Computed values

| Formula | Symmetry | System | measured | Method | Remark | Result |
|---|---|---|---|---|---|---|
| Ca2SrTi3O9 | Amm2, orthorhombic | under uniaxial strain of -1.5% in the [100] direction | - | PET-MAD-S 1.6 (machine-learned potential) | - | E_strain 2.087 meV/atom; uniaxial stress (tension positive) -3.806 GPa |
| TiTaMoAl9 | Fmm2 | - | - | PET-OMat-S (machine-learned potential) | - | atomic volume 15.6 A^3/atom |
| CaSrZr2O6 | P4/mmm | - | - | DFT (PBEsol) | doubtful | harmonic average of the effective mass of holes over crystal directions 1.239 m_e |
| BiPd | P63/mmc | +0.8% uniaxial strain along [1-100] | unstrained BiPd (sobolevskite, P63/mmc): a = 4.23, c = 5.69 Å, density = 11.88 g/cm³ (X-ray density) | DFT (PBEsol) | - | unit-cell parameter a 4.283 Å; length of lattice vector c 5.606 Å; ρ 11.84 g/cc; average nearest-neighbour interatomic distance 2.819 Å; shortest Pd nearest-neighbour distance 2.803 Å; maximum distance from Pd to its first-shell neighbors 2.839 Å |
| Ruddlesden-Popper Sr2MoO4 | - | +6.75% shear, axes [001] and [100] | - | DFT (PBEsol) | - | average nearest-neighbour interatomic distance 2.120 Å; shortest Mo nearest-neighbour distance 1.939 Å; maximum distance from Mo to its first-shell neighbors 2.098 Å |
| ordered Mg1.5Cd1.5P2 | P-42m, tetragonal | - | - | PBE0 | - | calculated direct gap E_g,dir 1.939 eV |
| zinc oxide | P42/mnm, tetragonal | - | ZnO (wurtzite, P63mc): formation enthalpy = -350.5 kJ/mol (298.15 K) | DFT (PBE) | doubtful: it includes the strain energy of another functional's geometry | formation enthalpy -1.39 eV atom⁻¹ |
| Hf3NbO8 | Pm-3m | - | - | PBE+U | - | atomic volume 10.8 A^3/atom |
| niobium phosphide | P-6m2, hexagonal | -1.5% isotropic strain within the (10-10) plane | unstrained NbP (I41md): highest zone-centre phonon = 391 cm⁻¹ (single crystal, Raman at room temperature) | PET-OMAD-S (machine-learned potential) | without LO-TO splitting | highest phonon wavenumber at q = 0 (without LO–TO splitting) 375 cm⁻¹ |
| HfMo3N4 | P-3m1 | - | - | PET-OMAD-S (machine-learned potential) | - | formation enthalpy -0.81 eV atom⁻¹ |
| TaSnSe4 | - | sheet, both in-plane lattice constants changed by -1% | - | DFT (PBE) | - | average nearest-neighbour interatomic distance 2.629 Å; vertical distance between the top and bottom atoms 3.162 Å; shortest Se nearest-neighbour distance 2.593 Å; maximum distance from Se to its first-shell neighbors 2.800 Å |
| Pb3ZrTi2O9 | P4mm, tetragonal | +0.75% isotropic strain within the (001) plane | - | DFT (PBE) | - | unit-cell parameter a 3.953 Å; length of lattice vector c 13.67 Å; ρ 7.405 g/cc; average nearest-neighbour interatomic distance 2.042 Å; shortest Zr nearest-neighbour distance 1.938 Å; maximum distance from Zr to its first-shell neighbors 2.075 Å |
| GaAlO3 | R3m | -1.6% biaxial strain in the (11-20) plane | - | DFT (PBEsol) | - | conduction-band effective mass 0.29 m_e |
| ZnSiPAs | I212121, orthorhombic | - | - | PET-OMAD-S (machine-learned potential) | - | atomic volume 20.0 A^3/atom |
| Ta6NbC7 | R-3m | +2% biaxial strain in the (0001) plane | - | DFT (PBEsol) | - | calculated bandgap energy 0.00 eV |
| Sn4S5Se3 | P3m1 | -4.5% biaxial strain in the (0001) plane | - | PBE+D3(BJ) | - | unit-cell parameter a 3.558 Å; length of lattice vector c 24.36 Å; ρ 5.423 g/cc; average nearest-neighbour interatomic distance 2.588 Å; shortest Sn nearest-neighbour distance 2.551 Å; maximum distance from Sn to its first-shell neighbors 2.658 Å |
| silicon | - | sheet | - | WC | - | work function φ 4.64 eV |
| MoSeTe | - | sheet, +3% uniaxial strain along a shortest lattice vector | - | DFT (PBE) | doubtful | conduction band minimum below the vacuum level 3.67 eV |
| GaAl3O6 | R-3 | - | - | DFT (PBEsol) | - | unit-cell parameter a 4.848 Å; length of lattice vector c 13.91 Å; ρ 4.342 g/cc; average nearest-neighbour interatomic distance 1.866 Å; shortest Al nearest-neighbour distance 1.842 Å; maximum distance from Al to its first-shell neighbors 2.007 Å |
| MoH | P42/mmc, tetragonal | - | - | DFT-LDA | - | atomic volume 9.1 A^3/atom |
| Zr2PtCu | P4/mmm, tetragonal | - | - | PET-OMat-S (machine-learned potential) | - | B_0 137 GPa |
| La3YO6 | R-3 | -1% biaxial strain in the (0001) plane | - | DFT (PBE) | - | strain perpendicular to the (0001) plane 1.233 % |
| cubic zirconia | - | - | volume = 10.99 Å³/atom (diffraction) | DFT (PBE) | - | atomic volume 11.2 A^3/atom |
| cubic cesium strontium bromide | - | - | - | CHGNet 0.3.0 (machine-learned potential) | - | longitudinal sound velocity v_l (polycrystalline) 2.328 km/s; polycrystalline transverse sound velocity 1.084 km/s; Debye characteristic temperature from elastic data 102.6 K |
| TaNbCo4 | F-43m | - | - | DFT (PBE) | - | formation enthalpy -0.19 eV atom⁻¹ |
| Bi2RuScO6 | R3 | on the lattice of Bi2RuFeO6 | - | DFT (PBEsol) | - | calculated bandgap energy 0.00 eV |
| L12 NbZn3 | - | - | - | DFT-LDA | - | density of states within about 0.2 eV of the Fermi energy 0.341 states/eV per atom; average electron speed at the Fermi level 5.550 10⁵ m/s |
| NaBeSb | P63/mmc, hexagonal | -1.6% isotropic strain within the (0001) plane | - | r2SCAN meta-GGA | - | calculated bandgap energy 1.09 eV |
| Ta2TiC3 | C2/m | -1.5% uniaxial strain along [100] | - | DFT (PBEsol) | - | density of states within about 0.4 eV of the Fermi energy 0.297 states/eV per atom; E_strain 4.666 meV/atom; uniaxial stress (tension positive) -9.649 GPa |
| cubic cadmium selenide | F-43m, cubic | - | CdSe (P63mc): Poisson's ratio = 0.37, longitudinal speed of sound = 3.63 km/s, transverse speed of sound = 1.54 km/s (single crystal, 300 K, piezoelectrically active shear mode), Debye temperature = 180 K | r2SCAN meta-GGA | - | Poisson's ratio (Voigt–Reuss–Hill average) 0.367; longitudinal sound velocity v_l (polycrystalline) 3.616 km/s; polycrystalline transverse sound velocity 1.659 km/s; Debye characteristic temperature from elastic data 181.2 K |
| In3GaSe3S | P3m1 | - | - | PBE+D3(BJ) | without LO-TO splitting | highest phonon wavenumber at q = 0 (without LO–TO splitting) 275 cm⁻¹ |
| Fe3Pt5 | Pm, monoclinic | - | - | MACE-MPA-0 (machine-learned potential) | - | Hill shear modulus 71.28 GPa; E_VRH 192.6 GPa; Poisson's ratio (Voigt–Reuss–Hill average) 0.351; longitudinal sound velocity v_l (polycrystalline) 4.368 km/s; polycrystalline transverse sound velocity 2.092 km/s; Debye characteristic temperature from elastic data 286.8 K |